Computed values

CrSe2, sheet
functional: WC
density of states within about 0.2 eV of the Fermi level: 0.802 states/eV per atom
spin polarisation near the Fermi level: 85.89 %
largest spin moment on one atom: 2.369 μB

NiO (Fm-3m), -0.8% biaxial strain in the (110) plane
functional: LDA
remark: not the ground state
density of states within about 0.2 eV of the Fermi level: 0.992 states/eV per atom
mean Fermi velocity: 3.993 10⁵ m/s
largest spin moment on one atom: 0.000 μB
lab value: unstrained NiO (rocksalt (cubic), antiferromagnetic, Fm-3m): ordered moment 1.77 μB (for Ni)